Simulation summary

When K2NiF4-type dibarium stannate is calculated with rigid-ion Morse (force field), the volume per atom is 16 Å³/atom. When it is measured, the volume is 16.17 Å³/atom (diffraction).

When Si2CSn (Fmm2, orthorhombic) (under uniaxial strain of +2% in the [001] direction) is calculated with PET-OMat-S (machine-learned potential), the volume per atom is 19 Å³/atom.

We ran PET-OMat-S (machine-learned potential) on Zr2CN (P-3m1) and found that its volume per atom is 13 Å³/atom.

When β-carborundum (under uniaxial strain of +3% in the [111] direction) is calculated with GFN1-xTB (tight binding), the volume per atom is 12 Å³/atom. When unstrained SiC (F-43m) is measured, the volume is 10.35 Å³/atom (diffraction).

We ran PET-OMat-S (machine-learned potential) on cubic dirubidium sulfide (under biaxial strain of +2.4% in the (110) plane) and found that its volume per atom is 41 Å³/atom. When unstrained Rb2S (Fm-3m) is measured, the volume is 37.31 Å³/atom (diffraction).

We ran PBEsol on CaCu5 (P6/mmm) and found that its volume per atom is 15 Å³/atom.

We ran r2SCAN on L10 PdAu and found that its volume per atom is 16 Å³/atom.

We ran LDA on zinc blende cadmium(II) selenide (under uniaxial strain of -1.6% in the [001] direction) and found that its volume per atom is 28 Å³/atom. When unstrained CdSe (P63mc) is measured, the volume is 28.05 Å³/atom (diffraction).

We ran Stillinger-Weber (force field) on ordered CdS0.5Te0.5 (P-4m2, tetragonal) and found that its volume per atom is 29 Å³/atom.

We ran MACE-MPA-0 (machine-learned potential) on rock salt columbium carbide (Fm-3m, cubic) (external pressure of 7.5 GPa) and found that its volume per atom is 11 Å³/atom. As measured, NbC (Fm-3m) at ambient pressure has a volume of 11.16 Å³/atom (diffraction).

When AlNbC2 (P3m1, trigonal) is calculated with PET-OMat-S (machine-learned potential) (remark: doubtful), the volume per atom is 13 Å³/atom.

We ran PBEsol on InAl2As3 (P3m1, trigonal) and found that its volume per atom is 25 Å³/atom.

We ran PBEsol on AlB2-type TaB2 (P6/mmm) (-1.2% uniaxial strain along [11-20]) and found that its volume per atom is 9 Å³/atom. Experiment gives unstrained TaB2 (P6/mmm) a volume of 8.98 Å³/atom (diffraction).

When alpha-hafnium metal is calculated with PET-OMAD-S (machine-learned potential), the volume per atom is 22 Å³/atom. In the lab, it shows a volume of 22.35 Å³/atom (diffraction).

We ran GFN1-xTB (tight binding) on aluminium arsenide (AlAs) (external pressure of 6 GPa) and found that its volume per atom is 20 Å³/atom. When AlAs (F-43m) at ambient pressure is measured, the volume is 22.67 Å³/atom (diffraction).

We ran r2SCAN on GaIn2 (Fm-3m, cubic) and found that its volume per atom is 25 Å³/atom.

We ran LDA on antifluorite dimagnesium stannide (Fm-3m, cubic) (external pressure of 0.5 GPa) and found that its volume per atom is 24 Å³/atom. Measurements on Mg2Sn (Fm-3m) at ambient pressure find a volume of 25.80 Å³/atom (diffraction).

When Zr2Ni (I4/mcm, tetragonal) (external pressure of 1.5 GPa) is calculated with PBEsol, the volume per atom is 17 Å³/atom. In the lab, Zr2Ni (I4/mcm) at ambient pressure shows a volume of 18.32 Å³/atom (diffraction).

We ran PBE on rock-salt CaSe (Fm-3m) (+2% biaxial strain in the (001) plane) and found that its volume per atom is 27 Å³/atom.

When Ca2ZnP2 (I4/mmm, tetragonal) is calculated with PBEsol, the volume per atom is 25 Å³/atom.

We ran PBEsol on silicon(IV) oxide (SiO2) (Cc, monoclinic) (external pressure of 9 GPa) (remark: doubtful: the cell isn't fully relaxed) and found that its volume per atom is 12 Å³/atom. Experiment gives SiO2 (Cc) at ambient pressure a volume of 14.74 Å³/atom (diffraction).

We ran PBEsol on cadmium(II) telluride (CdTe) and found that its volume per atom is 34 Å³/atom. Measurements on it find a volume of 34.01 Å³/atom (diffraction).

We ran WC on fluorite-type scandium(II) hydride and found that its volume per atom is 9 Å³/atom. In the lab, it shows a volume of 9.12 Å³/atom (diffraction).

We ran LDA on Ni2ZrSi2 (I4/mmm, tetragonal) and found that its volume per atom is 13 Å³/atom. Measurements on it find a volume of 13.61 Å³/atom (diffraction).

When Au2CuIn (P-6m2) is calculated with r2SCAN+D3(BJ), the volume per atom is 17 Å³/atom.

We ran PBEsol on sudburyite (PdSb) (P63/mmc) and found that its volume per atom is 20 Å³/atom. Measurements on PdSb (P63/mmc) find a volume of 20.10 Å³/atom (diffraction).

When Li2AgAl (F-43m, cubic) is calculated with LDA, the volume per atom is 14 Å³/atom. Experimentally, Li2AgAl (F-43m) has a volume of 16.00 Å³/atom (diffraction).

When Sc2GaN3 (I4/mmm) is calculated with LDA, the volume per atom is 10 Å³/atom.

We ran LDA on In2AlN3 (P-3m1, trigonal) and found that its volume per atom is 11 Å³/atom.

When TiCd (P4/nmm, tetragonal) is calculated with vdW-DF-C09, the volume per atom is 18 Å³/atom. In experiments on TiCd (P4/nmm), the volume is 18.88 Å³/atom (diffraction).

When B11 ZrAg (external pressure of 9 GPa) is calculated with RPBE, the volume per atom is 19 Å³/atom. Measurements on ZrAg (P4/nmm) at ambient pressure find a volume of 19.85 Å³/atom (diffraction).

We ran PW91 on α-titanium (P63/mmc, hexagonal) (under biaxial strain of +1.5% in the (0001) plane) and found that its volume per atom is 18 Å³/atom. Experimentally, unstrained Ti (P63/mmc) has a volume of 17.66 Å³/atom (diffraction).